Simulation summary

Rb2HfI6 (R-3, No. 148) by vdW-DF → average volume per atom 47 Å³ per atom
In8P3As4Sb (Pm, No. 6) by DFT-PBEsol → average volume per atom 28 Å³ per atom
Sr2Cu2PAs (P-6m2, No. 187) by DFT-HSE06 → average volume per atom 22 Å³ per atom
Li5AgCu4 (Cmmm, No. 65), uniaxial strain ∥ [100]: -2.25% by DFT (LDA) → average volume per atom 13 Å³ per atom
Cu2NiIn (P4/mmm, No. 123) by MACE-MPA-0 (machine-learned potential) → average volume per atom 14 Å³ per atom
BaSr2ZnSi2O8 (P-3m1, No. 164) by r2SCAN+rVV10 → average volume per atom 13 Å³ per atom
Sc3SiO (P4/mbm, No. 127) by MACE-MPA-0 (machine-learned potential) → average volume per atom 16 Å³ per atom
BeHg3S2Se2 (Fmm2, No. 42) by vdW-DF-cx → average volume per atom 24 Å³ per atom
In3Ga5P2As6 (R3m), +0.8% biaxial strain in the (0001) plane by DFT-r2SCAN → average volume per atom 25 Å³ per atom
Ba2CaScSb2 (P-4m2, No. 115) by r2SCAN-L → average volume per atom 35 Å³ per atom
LaAu3Ge (Cm, No. 8) by BEEF-vdW (remark: doubtful: it relaxed to a cell whose proportions differ from the given one's by over 8%) → average volume per atom 22 Å³ per atom
In2Al2As3Sb (R3m, No. 160), uniaxial strain ∥ [1-100]: +2% by DFT-PBEsol → average volume per atom 27 Å³ per atom
reidite-type HfSiO4 by PET-MAD-S 1.6 (machine-learned potential) → average volume per atom 10 Å³ per atom; vs experiment: HfSiO4 (I41/amd): volume 10.73 Å³/atom (diffraction)
SrTl2P2 (P63/mmc, No. 194) by DFT-r2SCAN → average volume per atom 28 Å³ per atom
Sc2AlN3 (Immm, No. 71) by DFT-PBEsol → average volume per atom 10 Å³ per atom
BeS2 (Pa-3, No. 205) by DFT-HSE06 → average volume per atom 14 Å³ per atom
LaIn2BiTe4 (P2/m, No. 10) by SevenNet-l3i5 (machine-learned potential) → average volume per atom 37 Å³ per atom
ScInS2 (P63/mmc) by DFT-PBEsol → average volume per atom 21 Å³ per atom
SrCa2Ga4 (Immm, No. 71), +1.2% equibiaxial strain in (001) by DFT-PBEsol → average volume per atom 26 Å³ per atom
AlAu (P-6m2, No. 187), SL with (m, n) = (1, 1) by WC → average volume per atom 17 Å³ per atom
ordered CuS0.5Te0.5 (P-4m2, No. 115), +0.8% equibiaxial strain in (100) by r2SCAN-L → average volume per atom 21 Å³ per atom
Li12BiSb3 (Pm-3m, No. 221) by DFT-PBEsol → average volume per atom 17 Å³ per atom
TiCu2Al (P4/mmm, No. 123) by DFT-HSE06 → average volume per atom 14 Å³ per atom; vs experiment: TiCu2Al (Fm-3m): volume 13.66 Å³/atom (diffraction)
VPtNi (P-6m2) by DFT-HSE06 → average volume per atom 13 Å³ per atom
Mg3ZrPd4 (P4/mmm, No. 123) by DFT-PBEsol → average volume per atom 16 Å³ per atom
Cs2HfBr6 (R-3m) by PET-MAD-S 1.6 (machine-learned potential) → average volume per atom 36 Å³ per atom
RbLiZrF6 (P312) by PET-MAD-S 1.6 (machine-learned potential) → average volume per atom 17 Å³ per atom
Al3Zn5P4 (Cm, No. 8) by PET-MAD-S 1.6 (machine-learned potential) (remark: doubtful: it relaxed to a cell whose proportions differ from the given one's by over 8%) → average volume per atom 16 Å³ per atom
Ir (R-3m, No. 166) by DFT (LDA) → average volume per atom 14 Å³ per atom; vs experiment: Ir (Fm-3m): volume 14.15 Å³/atom (diffraction)
TiPd4 (I4/m, No. 87) by DFT-r2SCAN → average volume per atom 15 Å³ per atom
Hf4SnPN2 (P-6m2) by HISS → average volume per atom 16 Å³ per atom
antifluorite Mg2Si, uniaxial strain ∥ [111]: -1% by DFT-PBEsol → average volume per atom 21 Å³ per atom; vs experiment: unstrained Mg2Si (Fm-3m): volume 21.22 Å³/atom (diffraction)